Simulation summary

PBE run on CaSnTi2O6 (space group Amm2, No. 38) (remark: doubtful) finished: electron band mass = 1.34 m0
PBE run on Pd2Cd (space group P6_3/mmc, No. 194) finished: volume per atom = 17.7 Å³/atom
rVV10 run on vanadium(III) oxychloride (VOCl) (space group Pmmn, No. 59) (remark: without LO-TO splitting) finished: top zone-centre optical mode = 588 cm^-1
LAK run on NaLa2FeO6 (space group R-3, No. 148), biaxially strained by +2% in the (11-20) plane (remark: doubtful) finished: electron band mass = 1.95 m0
LDA run on LiBi (space group P4/mmm) finished: volume per atom = 22.3 Å³/atom
PBE run on Rh2Cu (space group I4/mcm), +1.5% biaxial strain in the (100) plane finished: volume per atom = 13.9 Å³/atom
PBE run on CrFeP (space group Pnma) finished: length of lattice vector a = 5.809 angstrom, cell length b = 3.556 angstrom, unit-cell parameter c = 6.565 angstrom [lab value: a = 5.833, b = 3.569, c = 6.658 Å (diffraction, on the paper's own axes)]
MACE-MPA-0 (machine-learned potential) run on ordered Sn0.2Si0.8C (space group P3m1, No. 156) finished: c44 = 103.7 GPa